With r²SCAN0, we obtain for orthorhombic AgVO8I2 [Pccn, orthorhombic] a volume of 14.0 Å³/atom.
With PBE+D3, we obtain for cubic intermetallic CeIn3 [Pm-3m, cubic] a volume of 25.1 Å³/atom. Experimentally, it has a volume of 25.80 Å³/atom (diffraction).
With optB88-vdW, we obtain for full-Heusler SnMnCo2 a volume of 13.3 Å³/atom. As measured, it has a volume of 13.57 Å³/atom (diffraction).
Calculations on BiSeI [Pnma] with optB86b-vdW yield a volume of 32.8 Å³/atom. When it is measured, the volume is 32.34 Å³/atom (293 K, diffraction).
With rev-vdW-DF2, we obtain for orthorhombic barium lanthanum indium selenide BaLa2In2Se7 [Pbam, orthorhombic] a volume of 27.5 Å³/atom.
Calculations on orthorhombic rubidium copper zirconium selenide RbCuZrSe3 [Cmcm, orthorhombic] with DFT (PBEsol) yield a volume of 24.6 Å³/atom.
With HSEsol, we obtain for NaVSi2O6 [C2/c] a volume of 10.5 Å³/atom. When it is measured, the volume is 10.67 Å³/atom (296 K, diffraction).
With HSEsol, we obtain for tetragonal InLa4SbS9 [P4_12_12, tetragonal] a volume of 24.4 Å³/atom. In the lab, it shows a volume of 24.90 Å³/atom (293 K, diffraction).
Calculations on double perovskite Cs2NaFeCl6 [Fm-3m] with B3LYP yield a volume of 29.8 Å³/atom. In the lab, it shows a volume of 27.64 Å³/atom (300 K, diffraction).
Calculations on monoclinic calcium metavanadate [C2/m, monoclinic] with vdW-DF3-opt2 yield a volume of 13.8 Å³/atom.
With PBE+D3, we obtain for monoclinic Sn5Cu6 a volume of 17.5 Å³/atom. Experimentally, it has a volume of 17.78 Å³/atom (diffraction).
With vdW-DF-cx, we obtain for fluorite-type Ga2Au a volume of 19.1 Å³/atom. In the lab, Ga2Au (Fm-3m) shows a volume of 18.57 Å³/atom (diffraction).
With revPBE, we obtain for orthorhombic gadolinium scandium sulfide GdScS3 [Pnma, orthorhombic] a volume of 22.2 Å³/atom. In experiments on GdScS3 (Pnma), the volume is 21.24 Å³/atom (diffraction).
Calculations on alpha-manganese sulfide [Fm-3m, cubic] with DFT (PBEsol) yield a volume of 15.7 Å³/atom. Experimentally, it has a volume of 17.82 Å³/atom (diffraction).
Calculations on cubic intermetallic Pd2MnSn [Fm-3m, cubic] with BLYP yield a volume of 17.6 Å³/atom. When Pd2MnSn (Fm-3m) is measured, the volume is 16.25 Å³/atom (diffraction).
With revPBE, we obtain for omeiite (OsAs2) a volume of 17.6 Å³/atom. In the lab, it shows a volume of 16.66 Å³/atom (298 K, diffraction).